PbAg$_2$GeTe$_4$ (Ama2), -0.8% biaxial strain in the (001) plane | TPSS | electron band mass 0.40 m0
rock-salt mercuric sulfide | CHGNet 0.3.0 (machine-learned potential) | mean atomic volume 21.7 Å³/atom; vs measured: HgS (F-43m): volume 25.05 Å³/atom (diffraction)
tetragonal rutile vanadium dioxide, +2% uniaxial strain along [001] | DFT (PBEsol) | average DOS within approximately ±0.2 eV of the Fermi level 0.519 states/eV per atom | spin polarization near E$_F$ 96.00 % | largest local magnetic moment (spin contribution) 1.016 μB | total energy per atom referenced to zero strain 4.148 meV atom⁻¹ | longitudinal stress in uniaxial tension (+) or compression (−) 6.865 GPa
ReMo$_3$S$_8$ (Pmm2) | TPSS (remark: doubtful: it includes the strain energy of another functional's geometry) | E$_f$ -0.71 eV atom⁻¹
Al2PAs (R3m) | MACE-MPA-0 (machine-learned potential) | mean atomic volume 21.9 Å³/atom
BiLi$_6$SbO$_8$ (P2) | MACE-MPA-0 (machine-learned potential) (remark: without LO-TO splitting) | highest-frequency Γ mode without LO–TO splitting 644 1/cm
Pt$_2$SnTiS$_8$ (C2/m), +3.6% biaxial strain in the (001) plane | DFT (PBE) | mean atomic volume 22.8 Å³/atom
Ti$_2$HfCa$_3$O$_9$ (P$\bar{3}$m1) | DFT (PBEsol) | calculated lowest direct bandgap 2.465 eV
ordered Hf$_{0.25}$Ti$_{0.75}$O$_2$ (Pmmm), +1.6% uniaxial strain along [010], other dimensions held | PET-OMAD-S+D3(BJ) (machine-learned potential) | total energy per atom referenced to zero strain 3.785 meV atom⁻¹ | longitudinal stress in uniaxial tension (+) or compression (−) 6.974 GPa
FeCoPdNi (Pmmm), +1.5% uniaxial strain along [010] | DFT (PBEsol) | net magnetic moment μ 1.41 Bohr magnetons per atom; vs measured: unstrained Fe0.25Co0.25Ni0.25Pd0.25 (alloy, Fm-3m): saturation moment per atom 1.478 μB (magnetization isotherm at 50 K)
Zn$_2$MgSe$_3$ (P3m1) | DFT (PBEsol) | θ$_D$^el 256.8 K
ReTiS$_3$Se (P3m1) | r2SCAN meta-GGA | average DOS within approximately ±0.2 eV of the Fermi level 0.515 states/eV per atom | spin polarization near E$_F$ 71.47 % | largest local magnetic moment (spin contribution) 0.489 μB